Calculations on orthorhombic Cs2PbBrCl2I [Imm2, orthorhombic] with DFT (r2SCAN) yield a mean atomic volume of 44 Å³/atom.
Calculations on BaAs2Sb [C2/m] with DFT (r2SCAN) yield a transverse elastic wave velocity in the polycrystal of 1.792 km s⁻¹ and an elastic Debye temperature θD of 189.2 K.
With DFT (PBEsol), we obtain for tetragonal HfRhPtSi [I-4m2, tetragonal] (remark: doubtful) a ħω_p,ab of 3.833 eV, an ωp ∥ c of 4.729 eV and a bulk resistivity × MFP, basal plane of 13.03 10⁻¹⁶ Ω m².
With hybrid DFT (HSE06), we obtain for rhombohedral Ag2Zn3Al [R-3m, rhombohedral] an average DOS within approximately ±0.2 eV of the Fermi level of 0.243 states/eV per atom.
With DFT (PBEsol), we obtain for hexagonal WTi3C4 [P-6m2, hexagonal] a formation energy per atom of -0.2 eV atom⁻¹.
With r2SCAN+D3(BJ), we obtain for trigonal NbZr2SiC4 [P3m1, trigonal] a calculated bandgap energy of 0.0 eV.
With DFT (r2SCAN), we obtain for cubic NbAl [Fd-3m, cubic] (cell parameters taken from WAl) an average DOS within approximately ±0.2 eV of the Fermi level of 0.688 states/eV per atom, a direction-averaged Drude plasma frequency of 5.552 eV and a directionally averaged resistivity–mean free path product of 9.787 10⁻¹⁶ Ω m².
Calculations on GaAl4P2As3 [R3m] with DFT (r2SCAN) yield a unit-cell parameter a of 3.955 Å, a cell parameter along the c axis of 48.47 Å, a volumetric mass density of 3.523 g/cm3 and a mean distance to the closest neighbouring atom of 2.407 Å.
Calculations on tetragonal BeGaAlSe4 [I-4, tetragonal] (ε_biax = +1.6% in the (001) plane, all other strains zero) with r2SCAN+D3(BJ) yield a strain-induced change in total energy of 4.184 meV per atom and a mean in-plane stress (negative in compression) of 1.834 GPa.
Calculations on trigonal ZrMn2O6 [P-31m, trigonal] with hybrid DFT (HSE06) (remark: not the ground state) yield a min. optical phonon freq. at Γ (imag. as negative) of 200.4 1/cm.
Measurements on Nb3Ga (A15, Pm-3n) find a band gap of 0 eV (a metal, no gap). With DFT (PBEsol), we obtain for orthorhombic Nb3Ga [Pmmn, orthorhombic] a calculated bandgap energy of 0.0 eV.
As measured, FeSn (hexagonal kagome (CoSn type), P6/mmm) has an ordered moment of 1.85 μB (for Fe, 100 K). Calculations on FeSn [Cmmm] with DFT (PBEsol) yield an average DOS within approximately ±0.4 eV of the Fermi level of 0.922 states/eV per atom, a near-EF spin polarization of -36.63 % and a largest single-site spin moment (m_max) of 1.806 μB.